Q: What does optPBE-vdW give for VMo (space group #74)?
A: The DOS near E_F (about ±0.2 eV) is 0.733 states/eV per atom, the average Fermi velocity is 5.027 10⁵ m/s, the isotropically averaged Drude plasma energy is 6.691 eV and the ρ × λ (directional average) is 6.947 10⁻¹⁶ Ω m².

Task: estimate the PET-OMAD-S (machine-learned potential) result for WMoRuPt (space group #47).
Answer: VRH shear modulus G 158.1 GPa, isotropic Young's modulus in the Voigt–Reuss–Hill (VRH) scheme 401.3 GPa, Hill-averaged Poisson ratio 0.269, longitudinal wave velocity of the polycrystalline aggregate 5.543 km/s, v_t (polycrystal) 3.115 km/s and Debye temperature Θ_D from the average sound velocity 421.5 K

Q: What does SOGGA give for Ba2Pb2As2O (space group #139)?
A: The computed VBM–CBM gap is 0.00 eV.

Q: What does r2SCAN meta-GGA give for CZTS (Cu2ZnSnS4) (space group #121)?
A: The relative total energy (I-4 phase taken as zero) is 2.73 meV/atom.

Q: What does B3PW91 give for GaAl2N3 (space group #164) (at p = 8 GPa)?
A: The computed min. direct gap is 6.125 eV.
When GaAl2N3 (alloy, P63mc) is measured, the band gap is 4.87 eV (film, optical transmittance and reflectance).

Q: What does HSE06 hybrid DFT give for MoCu4Al3 (space group P4/mmm)?
A: The C33 is 152.3 GPa, the C44 is 88.00 GPa, the Hill-averaged Poisson ratio is 0.345, the longitudinal wave velocity of the polycrystalline aggregate is 5.567 km/s, the v_t (polycrystal) is 2.711 km/s and the Debye temperature Θ_D from the average sound velocity is 382.7 K.

Q: What does MACE-MPA-0 (machine-learned potential) give for Al4N3P (space group P3m1)?
A: The cell volume per atom is 12.8 A^3/atom.

Q: What does WC give for Sr2MnSnO6 (space group #87) (-2.4% equibiaxial strain in (001))?
A: The magnetic moment per atom is 0.30 μB/atom.